Computed values

orthorhombic MgSiN2 (Pna21), Al substituting for Si, 12.5% Al
functional: DFT-PBEsol
remark: doubtful: the moment doesn't fit the electron count, so bands are partly filled on this k-mesh
total spin magnetic moment of the cell: 0.524 Bohr magnetons
largest on-site spin moment: 0.046 Bohr magnetons

Nb2AlN3 (C2/m), (100) face, film 4.7 angstroms in thickness
functional: PET-OMat-S (machine-learned potential)
E_surf: 2.56 J m⁻²

SrPd2Ge2 (I4/mmm), Ga replacing Ge (Ga_Ge), 1 out of 10
functional: DFT-PBEsol
density of states within about 0.4 eV of the Fermi energy: 0.541 states/eV per atom

ordered ThAs0.5P0.5 (P4/mmm)
functional: DFT (LDA)
volume: 22.3 A^3/atom

Ta2S5 (C2/m), free-standing 2D crystal, 1L nanosheet
functional: PBE+D3(BJ)
E_f: -0.81 eV/atom

Mo3Ni (Pm-3m), (111) face, film 4.4 angstroms in thickness
functional: DFT-PBEsol
vacuum work function: 4.64 eV

L12 LaSn3 (Pm-3m)
functional: rSCAN
density of states within about 0.4 eV of the Fermi energy: 0.531 states/eV per atom

hexagonal GeSb2Te4 (R-3m), neutral antisite Sb on the Te sublattice (Sb_Te) (next to 3 Ge and 3 Te), 28-atom supercell, referenced to the pure elements
functional: DFT (r2SCAN)
remark: doubtful: it includes the strain energy of another functional's geometry
formation enthalpy: 0.29 eV

CsNiCl3 (P6_3/mmc)
functional: DFT-PBEsol
largest on-site spin moment: 1.414 Bohr magnetons
experiment: ordered moment 1.05 μB (for Ni, extrapolated to 0 K)

In2AlN3 (P3m1), neutral In-site vacancy (V_In) (site 2 of 4), 36-site supercell
functional: PBE+D3
calculated energy gap between occupied and unoccupied states: 0.040 eV

C40 CrSi2 (P6222)
functional: DFT (r2SCAN)
a-axis lattice constant: 4.366 Å
c lattice constant: 6.316 Å
experiment: a = 4.42 Å (γ hP9)

Zr2O2TeS (P2_1)
functional: DFT-PBE
hole effective mass (harmonic mean over directions): 0.672 m0
Hill shear modulus: 40.42 GPa
E_VRH: 108.3 GPa
frequency of the highest optical mode at Γ in the computed cell: 487.7 1/cm
ΔE_mix vs. P213 ZrOS and P213 ZrOTe: 31.48 meV/atom
VRH Poisson's ratio: 0.340